Calculated properties

Within DFT-PBEsol, zincblende Si0.5Ge0.5 (+1.12% shear strain between [110] and [001]) is found to have an average nearest-neighbor distance of 2.392 Å, a min. Si–1NN distance of 2.392 Å and a longest Si bond length in the first coordination shell of 2.404 Å.
W2Mo2Te5SSe2 in Cm (-2.4% biaxial strain in the (100) plane) was studied in rVV10, where its elastic strain energy equals 14.64 meV/atom and its avg. in-plane stress (+ = tension) equals -4.183 GPa.
MgZn5O6 in Cm (+1.6% biaxial strain in the (001) plane) was studied in DFT (LDA), where its hole eff. mass (directional harmonic avg.) equals 0.535 m0, its elastic strain energy equals 3.206 meV/atom and its avg. in-plane stress (+ = tension) equals 2.759 GPa.
Dy2Hf2O7 in Fd-3m (+1% uniaxial strain along [110]) was studied in PET-OMat-S (machine-learned potential), where its elastic strain energy equals 1.017 meV/atom and its uniaxial tensile stress (negative in compression) equals 2.448 GPa.
Within DFT-HSE06, ordered CdS0.5Se0.5 in P-4m2 (on the lattice of Hg2SSe) is found to have a computed energy band gap of 1.74 eV.
Within DFT-PBE, Fe6Co5Ni in Pmmm (+1.6% uniaxial strain along [010]) is found to have a longest Co bond length in the first coordination shell of 2.473 Å and an average Poisson strain of -0.670 %.
ordered MgS0.5Se0.5 in Cm was studied in DFT (LDA), where its electron band mass equals 0.21 m0.
AlB4N4P in Cm (at 2.5 GPa) was studied in rev-vdW-DF2, where its longest N bond length in the first coordination shell equals 1.540 Å and its relative volume change equals -6.960 %.
Within PBE+D3(BJ), a nanosheet of ordered Sb2Se1.5Te1.5 (+1.5% biaxial strain in its plane) (remark: doubtful) is found to have an E_vac − E_VBM of 4.99 eV.
Within MACE-MPA-0+D3(BJ) (machine-learned potential), KLaHf2O6 in Pmm2 (remark: without LO-TO splitting) is found to have a top zone-centre optical mode of 782 cm⁻¹.
CdZn2Te3 in P3m1 was studied in Stillinger-Weber (force field), where its mean atomic volume equals 30.1 Å³/atom.
Sr2MnCoO6 in P4/mmm (+5.4% shear strain between [100] and [001]) was studied in DFT-PBE, where its computed energy band gap equals 0.00 eV.
Within DFT-PBE, cubic SrHfO3 in Pm-3m is found to have an enthalpy of formation of -3.29 eV atom⁻¹. As measured, SrHfO3 (Pnma) has a formation enthalpy of -1784 kJ/mol (298 K, Kubaschewski's thermochemical tables).
CoRh in P3m1 was studied in DFT (LDA), where its average DOS within approximately ±0.2 eV of the Fermi level equals 1.450 states/eV per atom, its spin polarisation in the vicinity of the Fermi level equals -10.29 % and its highest spin moment of any atom equals 1.620 μB.
GaAl2B2N5 in R3m (-2.4% uniaxial strain along [0001]) was studied in DFT-PBE, where its computed energy band gap equals 3.05 eV.
ZrSe2 in P63/mmc was studied in DFT (LDA) (remark: doubtful: it includes the strain energy of another functional's geometry), where its total energy with respect to the P42/nmc structure equals -77.20 meV/atom.
Hf4CN3 in Cmmm was studied in DFT-PBE, where its average DOS within approximately ±0.2 eV of the Fermi level equals 0.241 states/eV per atom.
A sheet of ReW2S3Se3 was studied in DFT-PBEsol, where its average nearest-neighbor distance equals 2.431 Å, its geometric thickness (center to center of the outermost atoms) equals 3.286 Å, its lattice parameter a equals 5.494 Å and its ⟨d_NN⟩ (Re site, 6-fold coordination) equals 2.450 Å.
MoSiC2 in P-4m2 (+1% biaxial strain in the (001) plane) was studied in PET-OMat-S (machine-learned potential), where its elastic strain energy equals 1.687 meV/atom and its avg. in-plane stress (+ = tension) equals 2.227 GPa.
ordered CdSe0.5Te0.5 in P3m1 (at 4 GPa) was studied in GW (G₀W₀@PBE), where its computed min. direct gap equals 1.007 eV.
IrV2NbO8 in Cmmm was studied in SevenNet-0 (machine-learned potential), where its mean atomic volume equals 11.1 Å³/atom.
Within DFT-r2SCAN, Cs2AuTlI6 in P4/mmm is found to have a lattice parameter a of 6.082 Å, a c-axis length of 11.85 Å, a theoretical density of 5.414 g/cm^3, an average nearest-neighbor distance of 3.166 Å, a min. Au–1NN distance of 2.724 Å and a longest Au bond length in the first coordination shell of 2.724 Å.
In3GaN4 in P3m1 (+1% biaxial strain in the (0001) plane) was studied in DFT-PBE, where its elastic strain energy equals 2.180 meV/atom and its avg. in-plane stress (+ = tension) equals 2.421 GPa.
PtTi3GeSi3 in Pm (on the lattice of PtNi3GeSi3) was studied in DFT-PBE, where its average nearest-neighbor distance equals 2.440 Å and its ⟨d_NN⟩ (Ti site, 10-fold coordination) equals 2.588 Å.